Simulation summary

Cu2 Se2 Si1 Te2 Zn1 [P1]; DFT-r2SCAN; bulk modulus B0 63 GPa
C3 Sc4 [I-43d]; DFT-r2SCAN; bulk modulus B0 118 GPa; vs lab value: bulk modulus 157 GPa
YNi3ZnAl [P-62m]; DFT-r2SCAN; bulk modulus B0 134 GPa
Fe1 Sb2 Y6 [P-62m]; r2SCAN+rVV10; bulk modulus B0 63 GPa
Pt4 Ti1 Zn3 [Pmma]; DFT-r2SCAN; bulk modulus B0 202 GPa
Cl1 Sb1 Sr2 [I41/amd]; DFT-r2SCAN; bulk modulus B0 28 GPa
Ge2 Sc7 Te2 [Imm2]; DFT-PBEsol; bulk modulus B0 80 GPa
Ti7Sn3H2 [Cmmm]; DFT-PBEsol; bulk modulus B0 127 GPa
YFe5B2 [Immm]; DFT-r2SCAN; bulk modulus B0 169 GPa
Ge3 Ir2 Te3 [R-3]; DFT-r2SCAN; bulk modulus B0 105 GPa
Al1 Bi2 Br1 Cl4 Se2 [P-1]; r2SCAN+rVV10; bulk modulus B0 24 GPa
2H graphite (C); r2SCAN+rVV10; bulk modulus B0 165 GPa; vs lab value: bulk modulus 33.8 GPa (graphite, 298 K, X-ray compression)
As3 Ge2 Si1 [C2/m]; r2SCAN+D4; bulk modulus B0 31 GPa
La1 O4 Pd2 [I41/a], no spin; DFT-r2SCAN; bulk modulus B0 155 GPa
AgGaTe2 [Ibam]; r2SCAN+rVV10; bulk modulus B0 28 GPa; vs lab value: AgGaTe2 (I-42d): bulk modulus 41.2 GPa (by x-ray diffraction under pressure, on a powder)
MgGeAs2 [I-42d]; r2SCAN+rVV10; bulk modulus B0 61 GPa
Ga4 O11 Y4 [P1]; r2SCAN+rVV10; bulk modulus B0 138 GPa
Cu2 Hg1 In2 S5 [C2]; DFT-r2SCAN; bulk modulus B0 69 GPa
Ac1 Ge3 Pt1 [I4mm]; r2SCAN+rVV10; bulk modulus B0 106 GPa
As1 N1 Sr2 Zn1 [P21/m]; r2SCAN+rVV10; bulk modulus B0 59 GPa
Ba2VSi2O8 [P4bm]; r2SCAN+U; bulk modulus B0 90 GPa
Mg1 Ni4 O8 [R-3m]; r2SCAN+U; bulk modulus B0 118 GPa
Bi2 Fe1 O6 [P312]; r2SCAN+U; bulk modulus B0 138 GPa
CaMn2Ge2 [I4/mmm]; DFT-r2SCAN; bulk modulus B0 67 GPa
La2 Mn2 O7 Rb1 [I4/mmm]; r2SCAN+U; bulk modulus B0 153 GPa
C1 N1 S2 Ti4 [P-3m1]; DFT-r2SCAN; bulk modulus B0 190 GPa
Ga3 Hf2 Sc1 [Imm2]; DFT-r2SCAN; bulk modulus B0 114 GPa
Se7 Y4 [P-42m]; r2SCAN+rVV10; bulk modulus B0 78 GPa
bismite (Bi2O3); DFT-r2SCAN; bulk modulus B0 54 GPa; vs lab value: bulk modulus 85.4 GPa (alpha, monoclinic, powder, 300 K, high-pressure synchrotron XRD)
Ca6MnSc(BO3)6 [P-1]; r2SCAN+U; bulk modulus B0 69 GPa
Al1 B4 V1 [P6/mmm]; DFT-r2SCAN; bulk modulus B0 222 GPa
Ni7 Ti6 [R-3m]; DFT-r2SCAN; bulk modulus B0 179 GPa